DFT results

We ran r2SCAN+rVV10 on rhombohedral Br4PbSn (R-3m) and found that its calculated lowest direct band-gap energy E_dir is 2.498 eV.

When tetragonal CuNaO (I4/mmm) is calculated with mBJ, the calculated lowest direct band-gap energy E_dir is 1.941 eV.

When trigonal HgSTeZn (P3m1) (+1.5% biaxial strain in the (0001) plane) is calculated with HSE, the calculated lowest direct band-gap energy E_dir is 0.602 eV.

When trigonal S3Se4TeW4 (P3m1) (at 1.5 GPa) is calculated with HSE06@PBE, the calculated lowest direct band-gap energy E_dir is 1.218 eV.

When tetragonal ZrOS (P4/nmm) (-1.2% biaxial strain in the (110) plane) is calculated with DFT-LDA, the calculated lowest direct band-gap energy E_dir is 0.671 eV.

As measured, unstrained HfSe2 (1T, P-3m1) has a smallest direct gap of 2.02 eV (reflectivity). When 1T-HfSe2 (P-3m1) (+1.6% uniaxial strain along [11-20]) is calculated with GW (G0W0@PBE), the calculated lowest direct band-gap energy E_dir is 2.014 eV.

We ran HSE06@PBE on triclinic As2BaCdO7 (P-1) (-1.5% biaxial strain in the (001) plane) and found that its calculated lowest direct band-gap energy E_dir is 4.483 eV.

When rhombohedral IMgNZn (R3m) (at 12 GPa) is calculated with PBE+D3, the calculated lowest direct band-gap energy E_dir is 0.220 eV.